{"formula": "WMo6CrN8", "sg": "Pm, monoclinic", "case": "(001)-plane biaxial strain: -2%", "xc": "DFT (LDA)", "longest N–X distance (X = first-shell neighbor) [Å]": 2.196, "strain along the (001) plane normal [%]": 1.144}
{"formula": "CaVAsO6", "sg": "Cm", "case": "-0.5% biaxial strain in the (001) plane", "xc": "DFT (LDA)", "remark": "doubtful", "harmonic average of the effective mass of holes over crystal directions [m_0]": 5.912}
{"formula": "MgCd6O7", "sg": "C2/m, monoclinic", "xc": "DFT (PBEsol)", "formation energy per atom [eV/atom]": -1.3}
{"formula": "spinel FeCr2S4", "xc": "DFT (PBE)", "remark": "not the ground state", "highest spin magnetic moment among all atomic sites [μB]": 3.155, "measured": "ordered moment 4.2 μB (for Fe, at 4.2 K, by neutron diffraction, on a powder)"}
{"formula": "TaWMoSi6", "sg": "Cm, monoclinic", "case": "+3% shear, axes [100] and [010]", "xc": "DFT (r2SCAN)", "D(E) averaged from about 0.2 eV below to about 0.2 eV above EF [states/eV per atom]": 0.240}
{"formula": "CuRhAl2", "sg": "P4/mmm", "xc": "DFT (LDA)", "atomic volume [Å³ per atom]": 13}
{"formula": "InSn", "sg": "P6_3/mmc, hexagonal", "xc": "DFT (LDA)", "D(E) averaged from about 0.2 eV below to about 0.2 eV above EF [states/eV per atom]": 0.493, "average Fermi velocity [10⁵ m/s]": 10.51}
{"formula": "W3Ag", "sg": "P2/m, monoclinic", "case": "uniaxial strain ε = -1% along [010]", "xc": "DFT (PBE)", "cell parameter a [Å]": 2.705, "length of lattice vector b [Å]": 4.506, "c-axis length [Å]": 5.511, "crystal density [g/cm^3]": 16.65, "mean NN distance [Å]": 2.705, "minimum first-shell distance around Ag [Å]": 2.705}